First-principles data

compound, symmetry, case, functional, result, observed
Sc2S3, C2/m, -1.5% uniaxial strain along [010], DFT-r2SCAN, lattice constant a 13.87 Å; lattice constant b 3.664 Å; lattice constant c 8.645 Å; density 2.916 g/cm³; mean distance to the nearest neighbour 2.510 Å; shortest distance from Sc to its first shell of neighbours 2.450 Å, "unstrained Sc2S3 (orthorhombic, Fddd): density 2.91 g/cm³ (298 K)"
GeSbTe3, R3m, -1.6% uniaxial strain along [1-100], r2SCAN+rVV10, lattice constant a 4.051 Å; lattice constant c 31.36 Å; density 6.377 g/cm³; mean distance to the nearest neighbour 2.910 Å; shortest distance from Te to its first shell of neighbours 2.778 Å; longest distance from Te to its first shell of neighbours 3.123 Å, -
ordered Cd0.25Mg0.75S0.5Te0.5, Pm, -, DFT-r2SCAN, lattice constant a 7.465 Å; lattice constant b 4.314 Å; lattice constant c 7.491 Å; density 3.682 g/cm³; mean distance to the nearest neighbour 2.546 Å; β of the conventional cell 109.4 °, -
Ba2Ni2In, R-3m, at 4 GPa, DFT-PBEsol, lattice constant a 4.294 Å; lattice constant c 25.52 Å; density 6.197 g/cm³; mean distance to the nearest neighbour 2.680 Å; shortest distance from Ni to its first shell of neighbours 2.521 Å; longest distance from Ni to its first shell of neighbours 2.919 Å, -
MgSeO4, Pmn21, -, DFT-r2SCAN, lattice constant a 5.985 Å; lattice constant b 4.923 Å; lattice constant c 4.786 Å; density 3.939 g/cm³; mean distance to the nearest neighbour 1.710 Å, -
cubic Si3N4, -, +3% biaxial strain in the (111) plane, DFT-HSE06, lattice constant a 7.850 Å; density 3.856 g/cm³; mean distance to the nearest neighbour 1.828 Å; shortest distance from Si to its first shell of neighbours 1.769 Å; longest distance from Si to its first shell of neighbours 1.909 Å; strain normal to the (111) plane -0.644 %, "Si3N4 (cubic spinel, Fd-3m): density 3.93 g/cm³ (approximate, high-pressure phase metastable at ambient pressure); unstrained Si3N4 (γ, Fd-3m): a = 7.8 Å (powder, X-ray diffraction)"
Cs2CaCd2S4, C2/m, +1.2% uniaxial strain along [100], DFT-r2SCAN, lattice constant a 16.24 Å; lattice constant b 4.225 Å; lattice constant c 8.133 Å; density 4.123 g/cm³; mean distance to the nearest neighbour 2.789 Å; shortest distance from Cd to its first shell of neighbours 2.472 Å, -
Ti2WSi2, P4/mbm, -, DFT-r2SCAN, lattice constant a 6.511 Å; lattice constant c 3.459 Å; density 7.604 g/cm³; mean distance to the nearest neighbour 2.466 Å, -
FrYSe2, R-3m, -0.8% uniaxial strain along [11-20], DFT-HSE06, lattice constant a 4.260 Å; lattice constant c 25.49 Å; density 5.874 g/cm³; mean distance to the nearest neighbour 3.084 Å; shortest distance from Fr to its first shell of neighbours 3.651 Å; longest distance from Fr to its first shell of neighbours 3.652 Å, -
ordered Mg0.6Zn0.4Se, R-3m, -, DFT-r2SCAN, lattice constant a 3.828 Å; lattice constant c 46.86 Å; density 5.013 g/cm³; mean distance to the nearest neighbour 2.693 Å, -
MgAl2O4 spinel, -, -, DFT-r2SCAN, lattice constant a 8.078 Å; density 3.585 g/cm³; mean distance to the nearest neighbour 1.919 Å; shortest distance from Al to its first shell of neighbours 1.916 Å; longest distance from Al to its first shell of neighbours 1.916 Å, "a = 8.08 Å, density 3.6 g/cm³ (spinel, 298 K)"
AuAgIn4, P4/mmm, -, DFT-r2SCAN, lattice constant a 4.638 Å; lattice constant c 6.643 Å; density 8.878 g/cm³; mean distance to the nearest neighbour 2.849 Å; mean distance from Ag to its 8 nearest neighbours 2.857 Å, -
ordered Mg0.5Cd0.5SiP2, I-4, +1.2% biaxial strain in the (001) plane, DFT-HSE06, lattice constant a 5.767 Å; lattice constant c 10.19 Å; density 3.105 g/cm³; mean distance to the nearest neighbour 2.334 Å; shortest distance from P to its first shell of neighbours 2.255 Å; longest distance from P to its first shell of neighbours 2.590 Å, -
ordered Ge0.2Si0.8, I-4m2, at 0.5 GPa, DFT-HSE06, lattice constant a 3.873 Å; lattice constant c 27.32 Å; density 2.997 g/cm³; mean distance to the nearest neighbour 2.363 Å; shortest distance from Si to its first shell of neighbours 2.356 Å; longest distance from Si to its first shell of neighbours 2.389 Å, -
AgLi2LaP2, P-3m1, +1.5% uniaxial strain along [0001], DFT-HSE06, lattice constant a 4.257 Å; lattice constant c 6.982 Å; density 4.888 g/cm³; mean distance to the nearest neighbour 2.655 Å; shortest distance from P to its first shell of neighbours 2.560 Å; longest distance from P to its first shell of neighbours 3.039 Å, -
MgHf2Au3, P4/mmm, at 5 GPa, DFT-r2SCAN, lattice constant a 3.121 Å; lattice constant c 11.05 Å; density 14.99 g/cm³; mean distance to the nearest neighbour 2.854 Å; shortest distance from Au to its first shell of neighbours 2.800 Å; longest distance from Au to its first shell of neighbours 3.121 Å, -
TeSe2, C2/m, -4.5% biaxial strain in the (100) plane, rev-vdW-DF2, lattice constant a 10.34 Å; lattice constant b 3.784 Å; lattice constant c 4.898 Å; density 5.287 g/cm³; mean distance to the nearest neighbour 2.541 Å; shortest distance from Se to its first shell of neighbours 2.414 Å, -
SrCaHgF6, Imm2, -, DFT-r2SCAN, lattice constant a 3.961 Å; lattice constant b 5.605 Å; lattice constant c 11.85 Å; density 5.586 g/cm³; mean distance to the nearest neighbour 2.386 Å, -
YInSe2, R3m, -, DFT-HSE06, lattice constant a 4.121 Å; lattice constant c 23.57 Å; density 5.196 g/cm³; mean distance to the nearest neighbour 2.967 Å, -
spinel ZnGa2O4, Fd-3m, -, DFT-r2SCAN, lattice constant a 8.328 Å; density 6.183 g/cm³; mean distance to the nearest neighbour 1.976 Å; mean distance from Ga to its 6 nearest neighbours 1.990 Å, "a = 8.338 Å (Rietveld refinement of powder diffraction), density 6.15 g/cm³"
CaHfCu4Al2, P-6m2, -, DFT-r2SCAN, lattice constant a 4.232 Å; lattice constant c 8.494 Å; density 6.637 g/cm³; mean distance to the nearest neighbour 2.583 Å, -
SiTe, Cmc21, -, r2SCAN+D3(BJ), lattice constant a 3.833 Å; lattice constant b 14.73 Å; lattice constant c 4.061 Å; density 4.511 g/cm³; mean distance to the nearest neighbour 2.450 Å, -
In4AsPSb2, Cm, -, DFT-r2SCAN, lattice constant a 14.70 Å; lattice constant b 4.442 Å; lattice constant c 7.697 Å; density 5.429 g/cm³; mean distance to the nearest neighbour 2.652 Å; β of the conventional cell 100.1 °, -
RbLiCdSe2, I-4m2, -, DFT-r2SCAN, lattice constant a 4.341 Å; lattice constant c 14.40 Å; density 4.441 g/cm³; mean distance to the nearest neighbour 2.869 Å; mean distance from Se to its 4 nearest neighbours 2.663 Å, -